DFT results

compound & symmetry & case & functional & remark & result & experiment \\
\hline
(12-1)-oriented CaGaGeO$_{6}$Y surface & No. 6 & - & r2SCAN+rVV10 & - & surface energy per unit area 1.67 J/m2 & - \\
Mg4FeO5 & Cm & ion: O, by: vacancy, directions: 1 & r2SCAN+U (on a learned potential's structures, which DFT didn't relax again where its forces were small, with any size correction from that potential's own relaxations) & here with no correction for the supercell's size & activation energy for oxygen migration by the vacancy mechanism along the most favourable path 3.92 eV & - \\
NaTi7N8 & Fm-3m & - & DFT (r2SCAN) & - & shear modulus 199 GPa; Young's modulus E 478 GPa & - \\
Ca9ReO9 & P4/nmm & - & DFT (PBEsol) & - & shear modulus 83 GPa; Young's modulus E 203 GPa & - \\
AgInSe$_{4}$Si & No. 82 & aluminum on the silicon site & the study of a defect (r2SCAN, along one configuration coordinate) & - & defect emission linewidth (FWHM) at T = 300 K 0.27 eV; total Huang-Rhys (HR) factor of the defect centre 8.6 & - \\
Ce$_{2}$Mo$_{3}$O$_{12}$ & No. 15 & - & DFT (r2SCAN) & - & ΔE$_{f}$ -2.70 eV per atom & - \\
Be$_{4}$Te$_{5}$Zn & No. 82 & - & r2SCAN+rVV10 & - & bulk modulus K 59 GPa & - \\
(100)-oriented CuN$_{3}$Si$_{2}$ surface & No. 36 & - & DFT (r2SCAN) & - & surface energy per unit area 1.46 J/m2 & - \\
(103)-oriented iron palladium surface & No. 129 & - & DFT (r2SCAN) & - & work function 4.48 eV & - \\
FH$_{2}$LaO$_{2}$ & No. 11 & - & DFT (r2SCAN) & - & mass density 4.63 g/cm^3; ΔE vs. competing phases -3 meV/atom; cohesive energy of the solid 5.15 eV per atom & - \\
Mn3Pd6Bi & C2/m & (001) surface & DFT (r2SCAN) & on (001), next to Pd & r2SCAN H$_{2}$S(g) dissociative chemisorption barrier 0.15 eV; activation barrier E$_{a}$ for H$_{2}$S(ads) dissociation calculated with the r2SCAN functional 0.34 eV; r²SCAN transition state energy for dissociative chemisorption of H$_{2}$S 0.15 eV; r2SCAN final-state (FS) energy of H$_{2}$S split into neighbouring adsorbates -0.63 eV & - \\
Ba$_{2}$IrNiO$_{6}$ & No. 156 & - & r2SCAN+U & the magnetic order is undecided & net magnetization 0.21 Bohr magnetons per atom & - \\
BaNOSc & No. 129 & - & DFT (r2SCAN) & - & ΔE$_{f}$ -2.39 eV per atom & - \\
As$_{3}$Fe$_{2}$Sb & No. 4 & - & r2SCAN+rVV10 & - & bulk modulus K 112 GPa & - \\
Ga$_{2}$GeLi$_{2}$O$_{8}$Ti & No. 17 & - & DFT (r2SCAN) & - & ΔE$_{f}$ -2.35 eV per atom & - \\
AsBeGaTe & No. 17 & - & DD-r2SCANH with spin-orbit coupling & - & calculated bandgap energy 2.14 eV & - \\
CaO$_{6}$TeTi & No. 4 & - & DFT (r2SCAN) & - & ΔE$_{f}$ -2.38 eV per atom & - \\
Co$_{4}$CsCu$_{3}$Mn$_{2}$O$_{12}$ & No. 12 & - & r2SCAN+U & the magnetic order is undecided & largest local moment 2.63 μB; saturation magnetisation μ_0M_s 0.26 T; min(E$_{non}$-FM) − E$_{FM}$ 0.0 meV per magnetic atom & - \\
Ag$_{5}$Ba$_{6}$ & No. 71 & - & DFT (r2SCAN) & - & calculated bandgap energy 0.00 eV & - \\
(001)-oriented C$_{5}$MgTa$_{4}$ surface & No. 87 & - & DFT (r2SCAN) & - & work function 3.82 eV & - \\
Sm$_{5}$NiBi$_{2}$ & I4/mcm & - & DFT (r2SCAN) & - & ΔE$_{f}$ -0.65 eV per atom & - \\
cubic GeTe & Fm-3m & - & DFT (r2SCAN) & - & bulk modulus K 52 GPa & GeTe (rhombohedral, R3m): bulk modulus 38.7 GPa (ceramic, 300 K, derived from ultrasonic sound velocities) \\
AlCu$_{2}$GaO$_{4}$ & No. 12 & - & DFT (r2SCAN) & - & ΔE$_{f}$ -1.89 eV per atom & - \\
BrClF$_{4}$Rb$_{2}$Te & No. 2 & - & DFT (r2SCAN) & - & calculated bandgap energy 4.06 eV & - \\
(010)-oriented GeLi$_{2}$S$_{2}$Se$_{2}$Zn surface & No. 7 & - & band alignment (HSE06, as a correction to r2SCAN+rVV10) & - & energy difference E$_{C}$ − E(H⁺/H₂) at pH 7 (HSE06, vacuum scale) 0.62 eV; OER driving force of photogenerated holes at pH 7 from HSE06 1.46 eV; lower of the HER and OER driving forces at pH 7 for the most stable facet (HSE06) 0.62 eV & - \\
NaO$_{2}$Tc & No. 166 & - & DFT (r2SCAN) & - & ΔE$_{f}$ -1.52 eV per atom & - \\
As$_{6}$CuGaMgSn$_{3}$ & No. 4 & - & DFT (r2SCAN) & - & shear modulus 23 GPa; Young's modulus E 62 GPa & - \\
Na2Zn11S12 & P-4m2 & - & DFT (r2SCAN) & - & bulk modulus K 71 GPa & - \\
VO2(M1) & P21/c & - & DFT (r2SCAN) & - & mass density 4.72 g/cm^3; ΔE vs. competing phases 15 meV/atom; cohesive energy of the solid 6.07 eV per atom & density 4.65 g/cm³ (specific gravity), cohesive energy 5.9241 eV per atom (monoclinic, 0 K) \\
AgO$_{6}$Sr$_{4}$ & No. 15 & - & DFT (r2SCAN) & - & formation energy of a surface O vacancy 0.68 eV & - \\
SbS2 & P-1 & - & r2SCAN+rVV10 & - & net magnetization 0.00 Bohr magnetons per atom & - \\
Ag$_{4}$AlI$_{3}$Te$_{2}$ & No. 119 & - & r2SCAN+rVV10 & - & shear modulus 7 GPa; Young's modulus E 21 GPa & - \\